Calculated properties

Calculations on PdWGe in P4/nmm with rev-vdW-DF2 yield an average DOS within approximately ±0.2 eV of the Fermi level of 0.633 states/eV per atom.

Calculations on NiPtIr2 in P3m1 with r2SCAN yield an average DOS within approximately ±0.2 eV of the Fermi level of 1.362 states/eV per atom and a mean magnitude of the group velocity on the Fermi surface of 3.377 10⁵ m/s.

With r2SCAN, we obtain for Ni2Co2SiGe3 in Pm (biaxially strained by -0.8% in the (001) plane) an average DOS within approximately ±0.2 eV of the Fermi level of 0.335 states/eV per atom.

Calculations on NaTaO3 (sodium tantalate) in P4/mbm (8 GPa) with PBE yield a mean atomic volume of 11.6 Å³ per atom. Measurements on NaTaO3 (Pnma) at ambient pressure find a volume of 12.54 Å³/atom (diffraction).

Calculations on Ti2MnFe in P4/mmm (+0.75% biaxial strain in the (001) plane) with PBE yield an average DOS within approximately ±0.2 eV of the Fermi level of 0.623 states/eV per atom, a mean magnitude of the group velocity on the Fermi surface of 3.914 10⁵ m/s, a DOS spin polarization near E_F of -47.09 %, a largest atomic spin magnetic moment of 0.763 Bohr magnetons, an E_strained − E_unstrained of 1.756 meV/atom and an average in-plane normal stress (+ tensile, − compressive) of 2.843 GPa.

Calculations on Al2S3 in Cc (on the lattice of Ga2S3) with PET-OMat-S (machine-learned potential) yield a lowest zone-centre optic mode frequency (negative when imaginary) of 87.87 cm-1.

With PBE+D3(BJ), we obtain for AgBiSbI in R3m a D_calc of 7.774 g/cm3, an average nearest-neighbor distance of 2.974 Å, an a-axis lattice constant of 4.285 Å, a cell parameter along the c axis of 22.79 Å and a mean distance between the antimony site and the 6 closest atoms of 3.013 Å.

With PBEsol, we obtain for VNbO4 in P-4m2 a D_calc of 5.866 g/cm3, an average nearest-neighbor distance of 1.963 Å, an a-axis lattice constant of 3.419 Å, a cell parameter along the c axis of 5.033 Å and a mean distance between the vanadium site and the 4 closest atoms of 1.971 Å.

With PET-OMat-S+D3(BJ) (machine-learned potential), we obtain for wurtzite AlP in P63mc (+3% uniaxial strain along [1-100]) a mean atomic volume of 20.5 Å³ per atom.

Calculations on Ni2PdPt in Pmmm with PBE yield an average DOS within approximately ±0.2 eV of the Fermi level of 1.509 states/eV per atom, a mean magnitude of the group velocity on the Fermi surface of 2.484 10⁵ m/s, a DOS spin polarization near E_F of -65.79 % and a largest atomic spin magnetic moment of 0.765 Bohr magnetons.

With AM05, we obtain for CaCuAlSb2 in P3m1 a calculated electronic band gap of 0.00 eV.

Calculations on a freestanding sheet of LaI2 (lanthanum diiodide) (biaxial in-plane strain ε = +3.2%) with r2SCAN yield an E_vac − E_F of 3.84 eV.

With optB86b-vdW, we obtain for Pb2MgS2Se in Imm2 (biaxially strained by +0.5% in the (100) plane) a calculated electronic band gap of 0.73 eV.

With LDA, we obtain for Al3PAs2 in Imm2 a polycrystalline longitudinal elastic wave velocity v_l of 6.403 km/s, a transverse elastic wave velocity in the polycrystal of 3.580 km/s and a Θ_D (elastic) of 425.6 K.

With PBE, we obtain for VPr2B2 in P42/mnm a formation energy per atom of 0.09 eV/atom.

With PBE, we obtain for MgLi2Sb2O7 in I4/mmm (remark: doubtful) a hole effective mass m_h* harmonically averaged over directions of 2.148 m₀.

With PBEsol, we obtain for Ni2FeMn in Pmm2 (uniaxial strain ∥ [100]: -3.6%) (remark: doubtful) a calculated electronic band gap of 0.00 eV.

Calculations on KLaHf2O6 in P4/mmm with PBE yield an elastic modulus C33 of 339.4 GPa, an elastic modulus C44 of 73.80 GPa, an isotropic Poisson ratio (VRH) of 0.265, a polycrystalline longitudinal elastic wave velocity v_l of 6.170 km/s, a transverse elastic wave velocity in the polycrystal of 3.490 km/s and a Θ_D (elastic) of 477.9 K.

With HSE03, we obtain for a freestanding sheet of MnSb2F12 (uniaxial strain of +1.5% in the sheet plane, transverse to the shortest primitive vector, no Poisson relaxation) a calculated electronic band gap of 4.42 eV.

Calculations on Al10AgCuNb2Ta2 in I4/mmm (biaxially strained by +3% in the (001) plane) with PW91 (remark: doubtful: the average over energy may be far from the value at the Fermi level itself, and can even change the other way) yield an average DOS within approximately ±0.4 eV of the Fermi level of 0.625 states/eV per atom.

With PBEsol, we obtain for NbTaO5 in Pm (biaxially strained by +1% in the (001) plane) (remark: doubtful) a CBM effective mass of 0.43 m₀.

With HSE06+D3(BJ)-ATM, we obtain for Al3GaN4 in Pm (shear strain of +3.6% between the [100] and [010] directions) a calculated min. direct gap of 4.816 eV. Experimentally, Al3GaN4 (alloy, P63mc) has a band gap of 5.2 eV (film, doped, 295 K, photoluminescence).

Calculations on Sn2SSe3 in P-3m1 (biaxially strained by -3% in the (0001) plane) with MACE-MPA-0+D3(BJ) (machine-learned potential) yield an E_strained − E_unstrained of 19.68 meV/atom and an average in-plane normal stress (+ tensile, − compressive) of -4.520 GPa.

With PBE, we obtain for RhCoNi2 in C2/m a magnetization M of 0.95 μB per atom.